DFT results

Mg3 Ni4 V1 (space group R3̄m, rhombohedral) by SevenNet-l3i5 (machine-learned potential) → volume 14 Å³/atom
Al1 Ni12 P3 (space group P4/mmm, tetragonal), (100) plane strained biaxially by -1.6% by DFT (r2SCAN) → volume 10 Å³/atom
As1 In1 Sc2 Y1 (space group P4/mmm, tetragonal) by DFT-PBEsol → volume 26 Å³/atom
S7 Se1 Sn1 Zn7 (space group P3m1, trigonal) by DFT (r2SCAN) → volume 21 Å³/atom
Hf1 Se4 Ta2 (space group C2/m, monoclinic) by DFT-PBEsol → volume 20 Å³/atom
Ti2NbCo8Al (space group Fmmm) by PET-OMAD-S (machine-learned potential) → volume 12 Å³/atom
Nb2 Si2 Ti1 (space group P4/mbm, tetragonal) by DFT (r2SCAN) → volume 16 Å³/atom
Co2 Sn1 Ti1 (space group P4/mmm, tetragonal), (001) plane strained biaxially by -1% by DFT-PBEsol → volume 14 Å³/atom [experimental value: unstrained Co2 Sn1 Ti1 (Fm-3m): volume = 13.91 Å³/atom (diffraction)]
Ag2 O4 Si1 Zn1 (space group Pc, monoclinic) by PET-MAD-S 1.6 (machine-learned potential) → volume 13 Å³/atom [experimental value: volume = 12.98 Å³/atom (diffraction)]
Mo1 Ta2 W9 (space group P3̄m1, trigonal) by DFT-PBEsol → volume 16 Å³/atom
Al2 Ge2 Te7 (space group C2/m, monoclinic) by DFT-PBEsol → volume 29 Å³/atom
NaCl (space group R3m), -3% biaxial strain in the (11-20) plane by PET-OMat-S+D3(BJ) (machine-learned potential) → volume 28 Å³/atom [experimental value: unstrained NaCl (Fm-3m): volume = 22.43 Å³/atom (298 K, diffraction)]
As3 Ga1 In3 Sb1 (space group Amm2, orthorhombic) by MACE-MPA-0 (machine-learned potential) → volume 30 Å³/atom
Al2 In3 N4 Sb1 (space group R3m, rhombohedral), P = 4.5 GPa by DFT (r2SCAN) → volume 16 Å³/atom
Ti2Ag (space group Cmcm) by DFT-PBEsol → volume 16 Å³/atom
Au1 Ba5 Zn4 (space group P4/mmm, tetragonal), -1.5% [100] uniaxial strain by DFT (r2SCAN) → volume 33 Å³/atom